Calculated properties

Calculations on V2Te9 (C2/c) with v2-sregTM yield a calculated lowest direct bandgap of 0.324 eV.
With PBEsol, we obtain for Pb₃ZnS₃Se (No. 160) an E_form of -0.48 eV/atom.
With WC, we obtain for Y₃Co₂Zn (No. 123) a magnetic moment of 0.11 μB/atom.
Calculations on FeCoB₂ (No. 11) (P21/m configuration, 40% heteroatomic pairs) with HSE06 yield a calculated Eg of 0.00 eV.
With r2SCAN, we obtain for Zr₄PbC₂Se (No. 187) a DOS near EF (about ±0.2 eV) of 0.332 states/eV per atom.
With RPA@r2SCAN, we obtain for TiMoPtSi₃ (No. 38) (remark: doubtful: it includes the strain energy of another functional's geometry) an E_form of -0.33 eV/atom.
Calculations on aluminium monoxide (No. 44) (-3% biaxial (010) strain at constant perpendicular cell length) with LAK yield a directional harmonic mean hole mass ⟨1/mh*⟩⁻¹ of 1.254 m₀, a strain energy Es of 28.34 meV/atom and a mean in-plane stress (negative in compression) of -10.47 GPa.
Calculations on PdFe₂CoNi (No. 99) with r2SCAN yield a magnetic moment of 1.76 μB/atom.
With PET-OMAD-S (machine-learned potential), we obtain for ordered Sr₀.₅Ca₀.₅Te₂ (No. 125) an E_form of -1.12 eV/atom.
Calculations on TaMoS₄ (No. 187) with rev-vdW-DF2 yield an E_form of -1.10 eV/atom.
Calculations on IrNiCu₂ (No. 12) with HSE12s+SOC yield a calculated Eg of 0.00 eV.
Calculations on Li₂TlNbO₄ (No. 121) with HSE06 yield a calculated Eg of 4.30 eV.
Experimentally, unstrained SrSnO3 (Pnma) has a volume of 13.13 Å³/atom (diffraction). Calculations on SrSnO3 (Imma) (+2.4% uniaxial strain along [010]) with HSE06 yield an atomic volume of 13.4 Å3/atom.
Calculations on Lu2AsTe (P63/mmc) with r2SCAN yield an atomic volume of 25.0 Å3/atom.
Measurements on C10H2Br2O2S2 (C2/c) find a volume of 14.72 Å³/atom (100 K, diffraction). With rVV10, we obtain for C₁₀H₂Br₂O₂S₂ (No. 15) an atomic volume of 14.3 Å3/atom.
With PBEsol, we obtain for LuCu₂O₄ (No. 88) (+2% strain along [001], no Poisson relaxation) a calculated Eg of 0.00 eV.
Calculations on PtIr₂Si₂ (No. 164) with TM yield an E_form of -0.60 eV/atom.
Calculations on In2Se3S2 (Cm) with RS-DDH yield a calculated Eg of 2.34 eV.
With rSCAN, we obtain for WTi₂Al₃ (No. 38) (+1.2% [001] uniaxial strain) a DOS near EF (about ±0.2 eV) of 0.636 states/eV per atom.
With PBEsol, we obtain for Rb3NaAu2As2 (Pm) an average electron effective mass of 0.31 m₀.
With PET-OMat-S (machine-learned potential), we obtain for Ti3VO8 (Pm) an atomic volume of 16.9 Å3/atom.
With PBEsol, we obtain for Mg₃Al₂P₄ (No. 15) (under 6 GPa) an atomic volume of 17.9 Å3/atom.
With PBEsol+DMFT, we obtain for Fe₅Zn₂Si (No. 65) (remark: not the ground state) a largest local d moment surviving at long times in the paramagnet of 1.450 μB, a largest instantaneous d-electron local moment of 2.135 μB and a mass enhancement m*/m of 3.437.
With r2SCAN, we obtain for CaTiH₅ (No. 74) an E_form of -0.25 eV/atom.